Calculated properties

Compound	Symmetry	System	Functional	Result	experimental value
Al2GeGa5	P3m1	-	optB88-vdW	density of electronic states g(E) within roughly 0.2 eV on either side of the Fermi level 0.315 states/eV per atom	-
Pb2SSe	-	sheet, +1% biaxial strain in its plane	r2SCAN	electron band mass 0.16 m_0	-
MoHfO₅	#6	+1.5% uniaxial strain along [100]	PBE	atomic volume 14.0 Å³ per atom	-
YAlN2	P-6m2	-	PBE	electron band mass 0.16 m_0	-
SbInNi₂O₆	#146	+2% biaxial strain in the (0001) plane	PBEsol	maximum local spin moment 1.392 μ_B; strain energy per atom 7.364 meV atom⁻¹; avg. in-plane stress (+ = tension) 5.564 GPa	unstrained SbInNi2O6 (trigonal corundum-related Ni3TeO6 type, R3): ordered moment = 1.89 μB (for Ni, 1.7 K, neutron powder diffraction)
Ta₂CoO₆	#136	-	PBEsol	lattice constant a 4.753 Å; lattice parameter c 9.003 Å; ρ 8.438 g/cm3; average nearest-neighbor distance ⟨dNN⟩ 1.990 Å; smallest first-neighbour distance of oxygen 1.972 Å; longest O bond length in the first coordination shell 2.078 Å	a = 4.737, c = 9.176 Å (trirutile, 300 K, powder XRD Rietveld refinement)
WS₂	#194	-	GW (G₀W₀@PBE)	calculated electronic band gap 1.36 eV	band gap = 1.35 eV (indirect, bulk)
cubic SnSrO₃	#221	-	PBE	atomic volume 13.9 Å³ per atom	SnSrO3 (Pnma): volume = 13.07 Å³/atom (diffraction)